Within PET-OMAD-S (machine-learned potential), rhombohedral perovskite KNbO3 is found to have a cell volume per atom of 13 Å³ per atom. Experiment gives KNbO3 (P4mm) a volume of 12.98 Å³/atom (diffraction).
trigonal TaZrC (space group P3m1, no. 156) was studied in GGA-PBEsol, where its E_form equals -0.6 eV atom⁻¹.